{"compound": "ReMoW2Te8", "space_group": "Pm", "method": "PBE+D3(BJ)", "volume [Å^3/atom]": 25}
{"compound": "Rb4HCl3", "space_group": "P4/mmm", "system": "-0.5% equibiaxial strain in (100)", "method": "PBE", "volume [Å^3/atom]": 35}
{"compound": "ScIrAs", "space_group": "P-62m", "method": "PBEsol", "volume [Å^3/atom]": 16}
{"compound": "ordered Cd0.5Zn0.5O", "space_group": "R3m", "method": "MACE-MPA-0 (machine-learned potential)", "volume [Å^3/atom]": 15}
{"compound": "TiSn2GeO8", "space_group": "Cmm2", "method": "LDA+U", "volume [Å^3/atom]": 11}
{"compound": "ZnCuAs", "space_group": "F-43m", "method": "SevenNet-l3i5 (machine-learned potential)", "volume [Å^3/atom]": 17}
{"compound": "hcp Sc", "space_group": "P6_3/mmc", "method": "PBE", "volume [Å^3/atom]": 25, "expt.": "volume = 25.00 Å³/atom (diffraction)"}
{"compound": "V2Cs6O7", "space_group": "P2_1/c", "method": "PBE+U", "volume [Å^3/atom]": 25}